DFT results

HSE12s predicts that AuCNb2 (R3m) has a volume of 14.8 Å³ per atom.
r²SCAN+D3(BJ) gives BeCaS4Zn2 (P3m1) a volume of 20.3 Å³ per atom.
DFT (PBEsol) gives CsRbY2O4 (P-6m2) a volume of 17.3 Å³ per atom.
MACE-MPA-0 (machine-learned potential) predicts that AlCr (Pm-3m) (remark: not the ground state) has a volume of 14.1 Å³ per atom.
r²SCAN+rVV10 gives Ba2LuO6Pd (Fm-3m) a volume of 14.0 Å³ per atom.
DFT (PBEsol) gives Y2HfO5 (C2/c) a volume of 13.9 Å³ per atom.
r2SCAN meta-GGA gives CoNi4Pd3 (P4/mmm) a volume of 12.3 Å³ per atom.
vdW-DF gives magnesium telluride (F-43m) (-1.2% strain applied along the [110] axis) a volume of 35.4 Å³ per atom. In the lab, unstrained MgTe (P63mc) shows a volume of 32.42 Å³/atom (diffraction).
r²SCAN+rVV10 gives W2OF8 (C2/m) (+2.4% biaxial strain in the (001) plane) a volume of 15.8 Å³ per atom.
r²SCAN+rVV10 gives O5Sc2Ti (Cmc21) a volume of 12.4 Å³ per atom.
DFT (PBEsol) predicts that GePt3Si2Ti3 (Imm2) has a volume of 16.8 Å³ per atom.
PET-OMat-S (machine-learned potential) gives BaMoSe4 (I41/a) a volume of 32.9 Å³ per atom.
optB86b-vdW gives AuLi2Si (F-43m) a volume of 13.9 Å³ per atom.
DFT (PBEsol) gives ZnTiO3 (P-1) (+2% biaxial strain in the (001) plane) a volume of 14.3 Å³ per atom.
DFT (PBEsol) gives spinel ZnGa2O4 (Fd-3m) (-0.5% uniaxial strain along [111]) a volume of 10.3 Å³ per atom.
BLYP+D3(BJ) predicts that MgO3Zn2 (I4/mmm) (external pressure of 3 GPa) has a volume of 9.6 Å³ per atom.
DFT (PBEsol) predicts that β-PbO2 (P42/mnm) (-0.75% uniaxial strain along [100]) has a volume of 14.2 Å³ per atom. In experiments on unstrained PbO2 (P42/mnm), the volume is 13.88 Å³/atom (diffraction).
r²SCANh gives Au2BrCs3 (Immm) (external pressure of 4 GPa) a volume of 37.1 Å³ per atom.
r2SCAN meta-GGA predicts that GaLi2Rh (P4/mmm) has a volume of 13.5 Å³ per atom. Experimentally, GaLi2Rh (F-43m) has a volume of 13.72 Å³/atom (diffraction).
PET-OMAD-S (machine-learned potential) predicts that GeSi5 (P3m1) has a volume of 20.4 Å³ per atom.
r2SCAN meta-GGA predicts that GeS2 (I-42d) (-1.2% uniaxial strain along [110]) has a volume of 24.0 Å³ per atom. Experimentally, unstrained GeS2 (I-42d) has a volume of 22.88 Å³/atom (diffraction).
SevenNet-0 (machine-learned potential) predicts that AlAsInSb (Pmm2) (external pressure of 0.5 GPa) has a volume of 29.4 Å³ per atom.
MS0 gives AgGaMn2Te4 (I-42m) a volume of 30.5 Å³ per atom.
PET-OMAD-S (machine-learned potential) gives RuIr3 (I4/mmm) a volume of 13.9 Å³ per atom.